Calculated properties

- PdFe3Ti4 (No. 123), Mn-on-Fe substitution (site 1 of 3), 1 in every 12 substituted: MACE-MPA-0 (machine-learned potential) ΔE_sub -0.15 eV
- In2Cu2SiS6 (No. 9), neutral Cu vacancy defect (site 1 of 2), supercell size: 44 atoms: HSE06 (remark: doubtful) net μ_spin per cell 1 μB
- Cu2CoSc3 (No. 65): PBEsol heat of formation -0.30 eV/atom
- BiTaO4 (P-1), As substituting for Ta (site 2 of 2), 25% As: GW (G0W0 from r2SCAN) calculated widest band gap in the vicinity of the Fermi level 4.428 eV, calculated gap between the highest occupied and lowest unoccupied levels 4.428 eV; vs measured: undoped BiTaO4 (P-1): band gap 2.77 eV (powder, UV-visible diffuse reflectance)
- W3NbSSe7 (No. 6), neutral antisite Se on the W sublattice (site 2 of 3), pure-element reservoirs, 24-atom supercell: r2SCAN+rVV10 (remark: doubtful: the cell, or its vacuum, may be too small for this result) formation energy E_f 4.85 eV
- scandium(III) telluride (No. 12), (010) facet, slab thickness = 18.2 Å: MS1 calculated minimum direct band gap 0.654 eV
- SnPt3Se8 (P-3m1), neutral Pt-on-Se antisite (site 1 of 4), 36-atom cell, from the pure elements: rVV10 formation energy E_f 0.99 eV
- TaNb3Mo4 (Pmmm), neutral Mo vacancy (next to 6 Nb and 2 Ta), 32-atom cell: HSEsol DOS within ~0.4 eV of E_F 0.657 states/eV per atom
- Mg4AgCu (I422), (100) surface, 16.2 Å film: r2SCAN+rVV10 electron work function 3.60 eV
- ordered ZnS0.5Te0.5 (No. 8), Bi-on-Te substitution (site 2 of 3), 1 in every 9 substituted: r2SCAN unit-cell edge length a 7.027 Å, b 4.058 Å, lattice parameter c 20.32 Å, average distance from the dopant site to its 4 nearest neighbors 2.620 Å, volumetric strain based on volume per atom 0.207 %
- ZnNi7 (No. 225): r2SCAN DOS within ~0.4 eV of E_F 0.984 states/eV per atom, spin polarisation near the Fermi level -65.41 %, highest spin moment of any atom 0.787 μB
- Pd2LuSi2 (No. 139), Cu-on-Pd substitution, 1 in every 10 substituted: PBEsol DOS within ~0.4 eV of E_F 0.455 states/eV per atom
- Ag2PO4 (No. 70), (001) facet, slab thickness = 5.9 Å: HSEsol calculated energy band gap 0.00 eV
- PdSrSb (No. 109): SG4 DOS within ~0.4 eV of E_F 0.453 states/eV per atom
- BiZnTi6 (No. 200): r2SCAN+rVV10 DOS within ~0.4 eV of E_F 1.292 states/eV per atom
- Ag5Pd2 (No. 12): SOGGA calculated energy band gap 0.00 eV